Task: estimate the r²SCAN result for Ba2RuHgN [P4/mmm].
Answer: cell volume per atom 25.8 Å^3/atom

Q: What does SevenNet-0 (machine-learned potential) give for Yb2H3Br [P-3m1]?
A: The cell volume per atom is 14.9 Å^3/atom.

Q: What does r²SCAN+D3(BJ) give for SnP (tin monophosphide) [P-3m1]?
A: The cell volume per atom is 25.4 Å^3/atom.

Task: estimate the GGA-PBEsol result for ordered SrZnSi0.5Ge0.5 [P-6m2].
Answer: cell volume per atom 23.5 Å^3/atom

Q: What does HSE06+D3(BJ) give for C16H6S6 [C2/c] (under 3 GPa pressure)?
A: The cell volume per atom is 10.9 Å^3/atom.
Experiment gives C16H6S6 (C2/c) at ambient pressure a volume of 12.73 Å³/atom (160 K, diffraction).

Q: What does PET-OMat-S (machine-learned potential) give for InLu2Si2 [Immm]?
A: The cell volume per atom is 20.8 Å^3/atom.

Task: estimate the PET-OMat-S+D3(BJ) (machine-learned potential) result for chalcopyrite zinc silicon diphosphide [I-42d] ((001)-plane biaxial strain: -0.8%).
Answer: cell volume per atom 18.5 Å^3/atom

Q: What does PET-OMat-S (machine-learned potential) give for Hf2Ni3Si4 [P-3m1]?
A: The cell volume per atom is 15.4 Å^3/atom.